Calculated properties

NiSO4·H2O [C2/c] by r2SCAN+U -> lattice constant a 6.762 Å, lattice constant b 7.693 Å, lattice constant c 7.409 Å, cell angle β 116.82 degrees [measured: a = 6.829, b = 7.605, c = 7.463 Å (monoclinic kieserite type (alpha), single crystal, 293 K, C2/c setting, single-crystal XRD, on the paper's own axes)]
β-YF<sub>3</sub> by DFT (LDA) -> lattice constant a 6.303 Å, lattice constant b 6.746 Å, lattice constant c 4.262 Å [measured: a = 6.367, b = 6.858, c = 4.393 Å (orthorhombic beta-YF3 type, 293 K, Pnma setting, X-ray diffraction, on the paper's own axes)]
HoN [No. 225] by vdW-DF2 -> lattice constant a 4.968 Å [measured: a = 4.87 Å (powder)]
CrF<sub>2</sub> [No. 14] by DFT-r2SCAN -> lattice constant a 3.580 Å, lattice constant b 4.663 Å, lattice constant c 5.508 Å, cell angle β 121.76 degrees [measured: a = 3.513, b = 4.713, c = 5.565 Å (293 K, powder XRD, on the paper's own axes)]
trigonal SbI<sub>3</sub> by rev-vdW-DF2 -> lattice constant a 7.437 Å, lattice constant c 20.607 Å [measured: a = 7.466, c = 20.89 Å (BiI3 type, rhombohedral, hexagonal axes)]
Ta4AlC3 [P63/mmc] by r2SCAN-L -> lattice constant a 3.135 Å, lattice constant c 24.182 Å [measured: a = 3.11, c = 24.12 Å (α (413 MAX phase))]
m-HfO<sub>2</sub> by LAK -> lattice constant a 5.157 Å, lattice constant b 5.193 Å, lattice constant c 5.347 Å, cell angle β 99.45 degrees [measured: a = 5.116, b = 5.172, c = 5.295 Å (on the paper's own axes)]
Cs2CO3 [P21/c] by PBE0 -> lattice constant a 6.193 Å, lattice constant b 10.469 Å, lattice constant c 8.185 Å, cell angle β 94.60 degrees
thiospinel ZnCr<sub>2</sub>S<sub>4</sub> by vdW-DF-cx -> lattice constant a 9.899 Å [measured: a = 9.988 Å (spinel)]
Bi<sub>3</sub>(TeO<sub>6</sub>)(BO<sub>3</sub>) [No. 173] by rev-vdW-DF2 -> lattice constant a 8.862 Å, lattice constant c 5.807 Å [measured: a = 8.751, c = 5.898 Å (293 K, diffraction)]
alpha-Na<sub>2</sub>B<sub>4</sub>O<sub>7</sub> [No. 2] by revTPSS -> lattice constant a 6.591 Å, lattice constant b 8.730 Å, lattice constant c 10.605 Å, cell angle α 93.23 degrees, cell angle β 94.34 degrees, cell angle γ 90.75 degrees
C [Fd-3m] by HSE06+D3 -> lattice constant a 3.533 Å [measured: a = 3.57 Å (diamond, experimental reference value)]
GdPd<sub>3</sub> [No. 221] by B3LYP -> lattice constant a 4.195 Å [measured: a = 4.085 Å (304 K, X-ray diffraction)]
chalcopyrite MnGeAs<sub>2</sub> by PBE+U -> lattice constant a 5.961 Å, lattice constant c 11.276 Å
CeCo3B2 [P6/mmm] by PBE0 -> lattice constant a 5.232 Å, lattice constant c 2.934 Å [measured: a = 5.057 Å (298 K)]
ScSI [No. 59] by r2SCAN+D3 -> lattice constant a 3.899 Å, lattice constant b 5.065 Å, lattice constant c 8.969 Å
wakefieldite (YVO<sub>4</sub>) by RPBE -> lattice constant a 7.270 Å, lattice constant c 6.358 Å [measured: a = 7.14 Å (H0_3 type)]
rocksalt CrN by r2SCAN+D3 -> lattice constant a 4.127 Å [measured: a = 4.14 Å (cubic B1 rocksalt, paramagnetic, 300 K)]
Pt by rVV10 -> lattice constant a 4.018 Å [measured: a = 3.924 Å (291 K, X-ray diffraction)]
T′-Nd2CuO4 [I4/mmm] by DFT (LDA) -> lattice constant a 3.882 Å, lattice constant c 12.095 Å [measured: a = 3.934 Å (T', single crystal)]
double perovskite Ba<sub>2</sub>NiWO<sub>6</sub> by r2SCAN+D3 -> lattice constant a 8.044 Å [measured: a = 8.066 Å (diffraction)]
anatase TiO<sub>2</sub> by revTPSS -> lattice constant a 3.800 Å, lattice constant c 9.582 Å [measured: a = 3.784, c = 9.507 Å (anatase)]
rhombohedral KIO<sub>3</sub> by DFT-PBE -> lattice constant a 6.297 Å, lattice constant c 8.329 Å
InTe [Fm-3m] by vdW-DF-cx -> lattice constant a 6.184 Å [measured: a = 6.177 Å (298 K)]
B2 TiOs [No. 221] by HSE06+D3 -> lattice constant a 3.033 Å [measured: a = 3.07 Å (CsCl type)]
TbFeO3 [Pnma] by r2SCAN+D3 -> lattice constant a 5.598 Å, lattice constant b 7.586 Å, lattice constant c 5.266 Å [measured: a = 5.33, b = 5.6, c = 7.65 Å (orthorhombic perovskite, single crystal, 300 K, Pbnm setting, x-ray diffraction, on the paper's own axes)]
chalcopyrite CdGeP2 [I-42d] by optB86b-vdW -> lattice constant a 5.765 Å, lattice constant c 10.880 Å [measured: a = 5.741, c = 10.775 Å (chalcopyrite, 298 K)]
Ba<sub>2</sub>In<sub>2</sub>Se<sub>5</sub> [No. 61] by BEEF-vdW -> lattice constant a 12.537 Å, lattice constant b 13.977 Å, lattice constant c 13.518 Å [measured: a = 12.225, b = 13.657, c = 13.182 Å (diffraction, on the paper's own axes)]
CsOs<sub>2</sub>O<sub>6</sub> [No. 227] by BEEF-vdW -> lattice constant a 10.287 Å [measured: a = 10.149 Å (β-pyrochlore)]
Ni<sub>3</sub>TeO<sub>6</sub> [No. 146] by optB86b-vdW -> lattice constant a 5.113 Å, lattice constant c 13.814 Å [measured: a = 5.103, c = 13.755 Å (diffraction)]
chiolite Na<sub>5</sub>Al<sub>3</sub>F<sub>14</sub> by r2SCAN0 -> lattice constant a 6.920 Å, lattice constant c 10.318 Å [measured: a = 7.02, c = 10.38 Å (K7_5)]
RhGe [No. 62] by revTPSS -> lattice constant a 5.700 Å, lattice constant b 3.166 Å, lattice constant c 6.519 Å [measured: a = 5.704, b = 3.215, c = 6.504 Å (orthorhombic MnP-type, Pnma setting, single crystal X-ray diffraction, on the paper's own axes)]